First-principles data

compound  symmetry  case  lab value  functional  result
Ruddlesden-Popper Mn2Sr3O7  -  -  -  PBE+U  lattice constant a 3.849 Å; lattice constant c 20.30 Å
C6H6BIO2  P-1, #2  -  a = 4.913, b = 7.259, c = 11.19 Å (single crystal, 193 K, single-crystal X-ray diffraction, on the paper's own axes)  HSE06+D3  lattice constant a 4.867 Å; lattice constant b 7.197 Å; lattice constant c 11.13 Å; density 2.127 g/cm³; mean distance to the nearest neighbour 1.177 Å; shortest distance from B to its first shell of neighbours 1.364 Å
Mo3TiSe5Te3  Cm, #8  +1.5% biaxial strain parallel to (100)  -  r2SCAN+D3(BJ)  lattice constant a 27.54 Å; lattice constant b 3.386 Å; lattice constant c 6.089 Å; density 6.662 g/cm³; mean distance to the nearest neighbour 2.589 Å; shortest distance from Mo to its first shell of neighbours 2.530 Å
MgZr3Ir2NiIn2  Amm2  -  -  r2SCAN meta-GGA  lattice constant a 3.350 Å; lattice constant b 13.13 Å; lattice constant c 7.493 Å; density 9.784 g/cm³; mean distance to the nearest neighbour 2.682 Å
Bi3Se3O2  I4/mmm, #139  -  -  r2SCAN+D3(BJ)  lattice constant a 4.016 Å; lattice constant c 44.76 Å; density 8.241 g/cm³; mean distance to the nearest neighbour 2.493 Å; shortest distance from O to its first shell of neighbours 2.360 Å; longest distance from O to its first shell of neighbours 2.362 Å
RuMo3  P21/m  at 6 GPa  -  r2SCAN meta-GGA  lattice constant a 5.398 Å; lattice constant b 2.726 Å; lattice constant c 8.169 Å; density 10.75 g/cm³; mean distance to the nearest neighbour 2.635 Å; shortest distance from Mo to its first shell of neighbours 2.607 Å
Ga2STe2  Imm2, #44  -0.75% biaxial strain parallel to (100)  -  HSE06 hybrid DFT  lattice constant a 4.146 Å; lattice constant b 11.91 Å; lattice constant c 5.872 Å; density 4.889 g/cm³; mean distance to the nearest neighbour 2.388 Å; strain normal to the (100) plane 0.161 %
GaCu2AgTe4  I-42m, #121  +2% biaxial strain parallel to (001)  -  r2SCAN meta-GGA  lattice constant a 6.221 Å; lattice constant c 11.50 Å; density 6.082 g/cm³; mean distance to the nearest neighbour 2.598 Å; shortest distance from Te to its first shell of neighbours 2.566 Å; longest distance from Te to its first shell of neighbours 2.746 Å
ZnPtHfMg  P4_2/mmc, #131  -  -  r2SCAN meta-GGA  lattice constant a 4.552 Å; lattice constant c 6.565 Å; density 11.31 g/cm³; mean distance to the nearest neighbour 2.806 Å; shortest distance from Zn to its first shell of neighbours 2.806 Å; longest distance from Zn to its first shell of neighbours 2.806 Å
Mo3Ti5  P4/mmm, #123  -0.75% uniaxial strain parallel to [001]  -  r2SCAN meta-GGA  lattice constant a 3.231 Å; lattice constant c 12.44 Å; density 6.740 g/cm³; mean distance to the nearest neighbour 2.683 Å; shortest distance from Ti to its first shell of neighbours 2.646 Å; longest distance from Ti to its first shell of neighbours 3.285 Å
Al6BAs7  R3m, #160  +2.25% biaxial strain parallel to (0001)  -  HSE06 hybrid DFT  lattice constant a 4.018 Å; lattice constant c 67.09 Å; density 3.702 g/cm³; mean distance to the nearest neighbour 2.397 Å; shortest distance from Al to its first shell of neighbours 2.454 Å; longest distance from Al to its first shell of neighbours 2.463 Å
InSeBr  P6_3mc, #186  -  InSeBr (CdCl2 type, R-3m): density 5.11 g/cm³ (experimental density, not X-ray)  r2SCAN+D3(BJ)  lattice constant a 3.948 Å; lattice constant c 12.61 Å; density 5.343 g/cm³; mean distance to the nearest neighbour 2.727 Å; shortest distance from In to another atom 2.634 Å